DFT results

When unstrained IrO2 (rutile, P42/mnm) is measured, the highest zone-centre phonon is 752 cm⁻¹ (Raman scattering). DFT-LDA gives IrO2 (space group P42/mnm) (-1% uniaxial strain along [001]) (remark: without LO-TO splitting) an ω_max(Γ) of 796 cm-1. GGA-PBEsol predicts that Sn5OSe4 (space group I4/mmm, tetragonal) has a volumetric mass density of 6.304 g/cc, an average distance from each atom to its closest neighbor of 2.712 angstrom, a cell length a of 4.120 angstrom, a c of 28.73 angstrom and a first-shell ⟨d⟩ at the Sn site of 2.849 angstrom. GGA-PBE predicts that ordered AlP0.5As0.5 (space group P-4m2, tetragonal) (sheared by +5.4% between the [100] and [001] axes) has a frequency of the lowest Γ-point optical mode (negative values denote imaginary frequencies) of 120.4 cm-1. r²SCAN predicts that RuCo (space group R-3m) has a net magnetization of 1.17 μB/atom. GGA-PBEsol gives rock salt ZrN (under biaxial strain of +0.8% in the (001) plane) a frequency of the lowest Γ-point optical mode (negative values denote imaginary frequencies) of 477.9 cm-1. PBE+D3(BJ) gives LiHS (space group Pmc21, orthorhombic) (uniaxial strain ε = -1% along [010]) an energy relative to the unstrained structure of 0.297 meV/atom and a uniaxial stress (tension positive) of -0.492 GPa. GGA-PBEsol predicts that the tin tungsten oxide SnWO5 (space group Cm, monoclinic) (10 GPa) (remark: doubtful) has an electron band mass of 1.32 m_e. DFT-LDA predicts that TiMoSi2 (space group Pmmm) has an electronic density of states near the Fermi level (within about 0.2 eV) of 0.519 states/eV per atom, a mean Fermi velocity ⟨vF⟩ of 5.013 10⁵ m/s, a G_Hill of 86.29 GPa, a polycrystalline Young's modulus (Hill) of 224.2 GPa, a Voigt-Reuss-Hill Poisson ratio ν_VRH of 0.299 and a longitudinal wave velocity of the polycrystalline aggregate of 7.077 km/s. When Mg2Sn (Fm-3m) is measured, the volume is 25.73 Å³/atom (diffraction). AM05 gives antifluorite Mg2Sn (space group Fm-3m, cubic) an average volume per atom of 25.6 Å³ per atom. LAK predicts that MnPdTe2 (space group P-3m1) has an electronic density of states near the Fermi level (within about 0.2 eV) of 0.453 states/eV per atom, a spin polarization near EF of 21.57 % and a maximum spin magnetic moment on a single atom of 3.930 Bohr magnetons. PET-OMat-S (machine-learned potential) predicts that RbGeBrI2 (space group Cm, monoclinic) (uniaxial strain ε = +1.2% along [001]) has an energy relative to the unstrained structure of 0.189 meV/atom and a uniaxial stress (tension positive) of 0.124 GPa. GGA-PBE predicts that intermetallic MoFeNi (space group P21/m, monoclinic) has an average volume per atom of 12.3 Å³ per atom. WC gives antiperovskite Sc3BIn (space group Pm-3m, cubic) an electronic density of states near the Fermi level (within about 0.2 eV) of 0.954 states/eV per atom. DFT-LDA predicts that the cobalt nickel silicide CoNiSi2 (space group P21, monoclinic) (+3% [001] uniaxial strain, lateral dimensions fixed) has a theoretical energy band gap of 0.00 eV. GGA-PBEsol predicts that the indium gallium phosphide In2GaP3 (space group I-4m2, tetragonal) (under biaxial strain of -3% in the (110) plane) (remark: without LO-TO splitting) has an ω_max(Γ) of 349 cm-1. GGA-PBE predicts that the indium gallium aluminum arsenide In3Ga2AlAs6 (space group Cm, monoclinic) has an average volume per atom of 26.5 Å³ per atom.